Simulation summary

With MS2, we obtain for α-BiB3O6 (C2) a volume of 11.5 Å³/atom. When it is measured, the volume is 11.13 Å³/atom (diffraction).